{"compound": "NiTi2Te4", "space_group": "#12", "method": "N12", "average volume per atom [A^3/atom]": 21}
{"compound": "In3Al2As2Sb3", "space_group": "Cm", "system": "+2% biaxial strain in the (001) plane", "method": "PET-OMAD-S (machine-learned potential)", "average volume per atom [A^3/atom]": 30}
{"compound": "FeCo2Pt5", "space_group": "#74", "method": "r²SCAN", "average volume per atom [A^3/atom]": 14}
{"compound": "TaTi3V6W2", "space_group": "R-3m", "system": "R-3m order with 38% unlike pairs", "method": "GGA-PBEsol", "average volume per atom [A^3/atom]": 15}
{"compound": "SbAlBP3", "space_group": "#44", "method": "r²SCAN", "average volume per atom [A^3/atom]": 20}
{"compound": "chalcopyrite CuBSe2", "method": "PET-MAD-S 1.6+D3(BJ) (machine-learned potential)", "average volume per atom [A^3/atom]": 17}
{"compound": "KAgO2", "space_group": "#63", "method": "r²SCAN", "average volume per atom [A^3/atom]": 19}
{"compound": "ordered Ta0.5Nb0.5N", "space_group": "#44", "system": "-1% biaxial strain parallel to (001)", "method": "GGA-PBEsol", "average volume per atom [A^3/atom]": 10}
{"compound": "MgHgGe2P4", "space_group": "#82", "system": "+2.4% [001] uniaxial strain", "method": "SevenNet-0+D3(BJ) (machine-learned potential)", "average volume per atom [A^3/atom]": 22}
{"compound": "RhPtNiGa", "space_group": "#216", "system": "+1.5% biaxial strain parallel to (110)", "method": "GGA-PBEsol", "average volume per atom [A^3/atom]": 13}
{"compound": "YScSe", "space_group": "#129", "system": "+0.8% biaxial strain parallel to (001)", "method": "r²SCAN", "average volume per atom [A^3/atom]": 22}
{"compound": "Li2CuAsS4", "space_group": "Pc", "method": "r²SCAN", "average volume per atom [A^3/atom]": 20}
{"compound": "WTi2S2Se4", "space_group": "#156", "method": "rev-vdW-DF2", "average volume per atom [A^3/atom]": 21}
{"compound": "PbTiGeO5", "space_group": "C2/c", "method": "GGA-PBEsol", "average volume per atom [A^3/atom]": 13}
{"compound": "KBe2F5", "space_group": "#5", "system": "+1% [001] uniaxial strain", "method": "HSE", "average volume per atom [A^3/atom]": 14}
{"compound": "wurtzite-derived Zn2PN3", "system": "+2.4% [100] uniaxial strain", "method": "HSE", "average volume per atom [A^3/atom]": 11}
{"compound": "NiAg2CuO4", "space_group": "#10", "system": "-1% biaxial strain parallel to (001)", "method": "CHGNet 0.3.0 (machine-learned potential)", "average volume per atom [A^3/atom]": 12}
{"compound": "K2FeFCl4", "space_group": "#123", "method": "GGA-PBEsol", "remark": "not the ground state", "average volume per atom [A^3/atom]": 25}
{"compound": "BeCu2PbTe4", "space_group": "#82", "method": "PET-MAD-S 1.6 (machine-learned potential)", "average volume per atom [A^3/atom]": 28}
{"compound": "SiO2", "space_group": "I41/amd", "method": "r²SCAN", "average volume per atom [A^3/atom]": 9, "experiment": "SiO2 (P3221): volume = 12.55 Å³/atom (diffraction)"}
{"compound": "Pb5SO8", "space_group": "P21/c", "system": "-2% biaxial strain in the (001) plane", "method": "GGA-PBEsol", "average volume per atom [A^3/atom]": 17, "experiment": "unstrained Pb5SO8 (P21/c): volume = 17.52 Å³/atom (diffraction)"}
{"compound": "Ca4NiSe6", "space_group": "R-3c", "method": "r²SCAN", "average volume per atom [A^3/atom]": 24}
{"compound": "Hf2S", "space_group": "P63/mmc", "method": "HSE", "average volume per atom [A^3/atom]": 19}
{"compound": "Cu2MgCl4", "space_group": "#39", "method": "BEEF-vdW", "remark": "doubtful: this method may have relaxed the cell to another structure than the given one", "average volume per atom [A^3/atom]": 25}